Formula  Symmetry  System  Method  Calculated band gap [eV]  experiment
chalcopyrite magnesium silicon arsenide  -  -  PBE0  2.4  optical gap = 1.83 eV (at an unstated temperature)
TiSiN2O  Cc  keeping the GeSiN2O lattice  mBJ  3.3  -
AlOI  Pmmn  -  GLLB-SC  3.7  -
SnGe2SiO8  P-1  (001)-plane biaxial strain: -1%  PBEsol  1.9  -